DFT results

## YIn₃O₆ (#146)
MACE-MPA-0 (machine-learned potential) results
formation energy: -2.20 eV/atom

## stishovite (SiO2) (P42/mnm), +1.5% shear strain between [110] and [001]
DFT (PBEsol) results
energy relative to the unstrained cell: 1.326 meV/atom
shear stress: 3.622 GPa

## β-GaAlO₃
r²SCAN+rVV10 results
calculated smallest direct gap: 3.681 eV
lab value: GaAlO3 (alloy, R-3c): band gap = 6.45 eV (film, XPS energy-loss onset)

## Ga₄TeSe₂S, freestanding sheet
GLLB-SC results
electron effective mass: 0.23 m_e